{"compound": "ordered Sb0.5As1.5In", "space_group": "P-6m2", "system": "neutral antisite Sb on the As sublattice (next to 3 In and 3 Sb), supercell size: 24 atoms", "method": "DFT-LDA", "mean outward NN displacement Δr around the defect [Å]": 0.102, "largest displacement of a host atom [Å]": 0.125}
{"compound": "Si2GeN4", "space_group": "P21/m", "system": "(010) slab, 4.4 Å slab", "method": "DFT (PBEsol)", "mean distance to the closest neighbouring atom [Å]": 1.700, "extent of the slab's atomic coordinates along the surface normal [Å]": 3.670, "shortest interatomic distance [Å]": 1.615}
{"compound": "fcc nickel", "method": "DFT (PBE)", "DOS within ~0.2 eV of E_F [states/eV per atom]": 1.610, "mean carrier speed at the Fermi energy [10⁵ m/s]": 2.875, "spin polarization around the Fermi energy [%]": -79.11, "largest single-site spin moment (m_max) [Bohr magnetons]": 0.618, "experiment": "ordered moment 0.62 μB (for Ni, neutron scattering)"}
{"compound": "TiTaCN", "space_group": "R3m", "system": "P substituting for C, 1 in 7", "method": "r2SCAN meta-GGA", "lattice parameter a [Å]": 3.130, "cell parameter along the c axis [Å]": 15.31, "⟨d⟩ from the doped site to its 6 NNs [Å]": 2.373, "volume change per atom [%]": 3.675}
{"compound": "YAlGe", "space_group": "Cmcm", "method": "DFT (PBEsol)", "DOS within ~0.2 eV of E_F [states/eV per atom]": 0.263}
{"compound": "rock-salt potassium chloride", "method": "PBE0", "calculated band gap E_g [eV]": 7.4, "experiment": "band gap 8.5 eV (NaCl structure, approximate value)"}
{"compound": "Na3BiO4", "space_group": "I-42m", "system": "(100) surface, 5.2 Å film", "method": "DFT (PBE)", "electron affinity (EA) [eV]": 4.2}
{"compound": "InGaPAs", "space_group": "Cm", "system": "(010) surface, 4.1 Å film", "method": "HSE06@PBE", "calculated smallest direct gap [eV]": 2.596}
{"compound": "SnSi7", "space_group": "P3m1", "system": "neutral Sn vacancy, 32-atom cell, Sn-rich", "method": "DFT (PBE)", "remark": "doubtful: it includes the strain energy of another functional's geometry", "formation enthalpy [eV]": 1.4}
{"compound": "ordered Mg0.5Cd0.5In0.5Ga1.5O4", "space_group": "R3m", "method": "PBE+D3", "volume per atom [Å³ per atom]": 12}
{"compound": "Pb2Si2GeC3", "space_group": "Fmm2", "method": "optB88-vdW", "remark": "doubtful: it includes the strain energy of another functional's geometry", "formation energy per atom [eV per atom]": 0.7}
{"compound": "AgLiH4N2", "space_group": "Fdd2", "method": "r2SCAN meta-GGA", "remark": "doubtful: it includes the strain energy of another functional's geometry", "formation energy per atom [eV per atom]": -0.2}
{"compound": "TaWS3Se", "space_group": "P3m1", "system": "vanadium dopant on a Ta site, 1 out of 4", "method": "PBE+D3(BJ)", "lattice parameter a [Å]": 3.239, "cell parameter along the c axis [Å]": 12.21, "⟨d⟩ from the doped site to its 6 NNs [Å]": 2.447, "volume change per atom [%]": -1.261}
{"compound": "w-boron nitride", "system": "(10-10) slab, 6.6 Å slab", "method": "DFT (PBEsol)", "ionization energy [eV]": 5.8}
{"compound": "Sr2NbTiO6", "space_group": "P4/mmm", "system": "neutral O vacancy defect (next to 2 Ti), 30-atom cell, μ_i = μ_i(pure element)", "method": "DFT (PBE)", "remark": "doubtful: it includes the strain energy of another functional's geometry", "formation enthalpy [eV]": 5.9}
{"compound": "GeSi5N8", "space_group": "R-3m", "method": "HSE03", "calculated maximum gap around the Fermi energy [eV]": 3.448, "calculated gap between the highest occupied and lowest unoccupied levels [eV]": 3.448}
{"compound": "Nb2CP", "space_group": "P63/mmc", "system": "(11-20) slab, 8.2 Å slab", "method": "DFT (PBEsol)", "DOS within ~0.2 eV of E_F [states/eV per atom]": 0.621}
{"compound": "niobium disulphide (NbS2)", "space_group": "P63mc", "method": "PBE+D3(BJ)", "calculated band gap E_g [eV]": 0.0, "experiment": "NbS2 (P63/mmc): band gap 0 eV (a metal, no gap)"}
{"compound": "NiCuAl2", "space_group": "P4/mmm", "system": "(110) surface, 8.2 Å film", "method": "PW91", "remark": "doubtful: it includes the strain energy of another functional's geometry", "surface energy [J/m^2]": 1.2}
{"compound": "Ga4Se3S3", "space_group": "P1", "method": "PBE+D4", "remark": "doubtful: it includes the strain energy of another functional's geometry", "formation energy per atom [eV per atom]": -0.7}
{"compound": "ordered Li4Sr0.5Ca0.5B2O6", "space_group": "P2/m", "method": "DFT (PBE)", "formation energy referenced to the Pnnm phases of Li4CaB2O6 and Li4SrB2O6 [meV per atom]": 2.453}
{"compound": "HfSeTe", "space_group": "P3m1", "system": "sheet, 1 layer", "method": "PBE+D3(BJ)", "work function Φ [eV]": 4.7}
{"compound": "ordered YSc0.5Ga0.5N2", "space_group": "Cm", "method": "MACE-MPA-0 (machine-learned potential)", "volume per atom [Å³ per atom]": 13}
{"compound": "LiCuClBr", "space_group": "P3m1", "method": "DFT (PBEsol)", "lowest optical phonon frequency at Γ (imaginary shown as negative) [1/cm]": 37.32}
{"compound": "Sr6AlGaN6", "space_group": "P-6", "system": "neutral H interstitial, 28-atom cell, from the pure elements", "method": "SevenNet-0+D3(BJ) (machine-learned potential)", "formation enthalpy [eV]": -0.7}
{"compound": "PbCdSSe", "space_group": "R3m", "system": "(11-20) surface, 6.1 Å film", "method": "DFT (PBEsol)", "ionization energy [eV]": 5.0}
{"compound": "CoNiGe2Si2", "space_group": "R3m", "system": "Al dopant on a Co site, 1 out of 4", "method": "DFT (PBE)", "remark": "doubtful: it includes the strain energy of another functional's geometry", "substitution energy E_sub [eV]": 2.1}
{"compound": "indium(III) phosphide (InP)", "system": "film with its surfaces parallel to the (110) planes, ≈8 Å thick, P → Sb substitution at the outermost P sites", "method": "r2SCAN meta-GGA", "electron affinity (EA) [eV]": 3.6}
{"compound": "ordered Cd0.25Mg0.5Zn0.25Se0.5Te0.5", "space_group": "Cmm2", "method": "PET-OMAD-S+D3(BJ) (machine-learned potential)", "Voigt–Reuss–Hill shear modulus [GPa]": 14.53, "VRH Young's modulus [GPa]": 39.60, "highest zone-center phonon frequency of the computed cell [1/cm]": 290.8, "formation energy referenced to the Cmm2 phases of CdZn3Se2Te2 and CdMg3Se2Te2 [meV per atom]": 6.108, "Poisson's ratio (Voigt–Reuss–Hill average)": 0.363, "v_L (polycrystal) [km s⁻¹]": 3.757}
{"compound": "indium (In)", "space_group": "R-3m", "system": "(0001) slab, 9.8 Å slab", "method": "WC", "remark": "doubtful: it includes the strain energy of another functional's geometry", "surface energy [J/m^2]": 0.5, "experiment": "In (I4/mmm): mean surface energy 0.674 J/m² (high temperature, near melting point)"}
{"compound": "tin (Sn)", "system": "film with its surfaces parallel to the (111) planes, ≈8 Å thick, Sn → Sb substitution at the outermost Sn sites", "method": "r2SCAN meta-GGA", "DOS within ~0.2 eV of E_F [states/eV per atom]": 0.553}
{"compound": "NiCu2", "space_group": "Immm", "system": "(010) slab, 3.6 Å slab", "method": "PET-OMat-S (machine-learned potential)", "surface energy [J/m^2]": 1.9}